{"formula": "Li3TlTeSe2", "sg": "P4/mmm", "xc": "PBE", "density of states N(E) averaged over approximately EF ± 0.4 eV [states/eV per atom]": 0.296}
{"formula": "cubic ordered Zn₀.₂₅Cd₀.₇₅O", "sg": "P-43m, #215", "xc": "vdW-DF", "G_Hill [GPa]": 21.78, "E_Hill [GPa]": 60.77, "mixing enthalpy with respect to F-43m ZnO and F-43m CdO [meV atom⁻¹]": 16.70, "Voigt-Reuss-Hill Poisson ratio ν_VRH": 0.395, "vL (polycrystal) [km/s]": 4.608, "transverse elastic wave velocity in the polycrystal [km/s]": 1.920}
{"formula": "(110)-oriented orthorhombic ordered W₀.₅Mo₀.₅Si₂ surface", "sg": "Cmme, #67", "case": "film thickness 5.9 Å", "xc": "LDA", "remark": "doubtful: it includes the strain energy of another functional's geometry", "surface energy γ [J/m^2]": 2.8}
{"formula": "(11-20)-oriented trigonal YCuTe₂ surface", "sg": "P3m1, #156", "case": "film thickness 8.6 Å", "xc": "PBEsol", "calculated bandgap [eV]": 1.1, "experiment": "bulk YCuTe2 (low-temperature trigonal, P-3m1): band gap 0.6 eV (ceramic)"}
{"formula": "PbSiGe2", "sg": "Pmm2", "case": "Sb substituting for Pb, 1 in 8", "xc": "PBEsol", "density of states N(E) averaged over approximately EF ± 0.4 eV [states/eV per atom]": 0.153}
{"formula": "YScIn2N4", "sg": "Pmmm", "case": "Hf substituting for Y, 1 in 4", "xc": "RPBE", "remark": "doubtful: it includes the strain energy of another functional's geometry", "ΔE_sub [eV]": -0.1}
{"formula": "orthorhombic ordered Ge₁.₅Si₁.₅N₄", "sg": "Imm2, #44", "case": "bismuth incorporated on the germanium sublattice (BiGe) (4-fold site), 1 of 6 replaced", "xc": "r2SCAN", "unit-cell parameter a [Å]": 5.706, "cell length b [Å]": 5.777, "lattice parameter c [Å]": 8.150, "avg. dopant–NN distance (4 neighbors) [Å]": 2.107, "relative change in mean atomic volume [%]": 5.742}
{"formula": "cubic Cs₂MgZnF₆", "sg": "Fm-3m, #225", "xc": "r2SCAN", "calculated max. energy gap near EF [eV]": 6.296, "calculated E_LUMO − E_HOMO [eV]": 6.296}
{"formula": "monoclinic ScGa₂Al₃N₆", "sg": "C2/m, #12", "xc": "PBE0", "calculated bandgap [eV]": 5.1}
{"formula": "NaCl-type GaN", "xc": "PBEsol", "atomic volume [A^3/atom]": 9, "experiment": "GaN (P63mc): volume 11.52 Å³/atom (diffraction)"}
{"formula": "(010)-oriented orthorhombic Ta₂O₅ surface", "sg": "Pmmn, #59", "case": "film thickness 13.1 Å", "xc": "PBE", "ionization energy [eV]": 5.6}
{"formula": "CuTlSe2", "sg": "I-42d", "case": "(110) surface, 8.3 Å film", "xc": "PBE+D3(BJ)", "calculated Eg (direct) [eV]": 0.199}
{"formula": "(100)-oriented tetragonal Ni₃IrGe₂Si₂ surface", "sg": "I4mm, #107", "case": "film thickness 9.3 Å", "xc": "r2SCAN", "work function Φ [eV]": 4.9}
{"formula": "(111)-oriented L12 TiCo₃ surface", "sg": "Pm-3m, #221", "case": "film thickness 4.1 Å", "xc": "PBEsol", "density of states N(E) averaged over approximately EF ± 0.2 eV [states/eV per atom]": 1.236, "spin polarization P close to the Fermi level [%]": -48.60, "highest spin moment of any atom [μB]": 1.218}
{"formula": "cubic V₃Si", "xc": "r2SCAN", "remark": "doubtful: the average over energy may be far from the value at the Fermi level itself, and can even change the other way", "density of states N(E) averaged over approximately EF ± 0.4 eV [states/eV per atom]": 1.090}
{"formula": "orthorhombic InAl₃AsPSb₂", "sg": "Pmm2, #25", "xc": "PBE", "enthalpy of formation [eV per atom]": -0.3}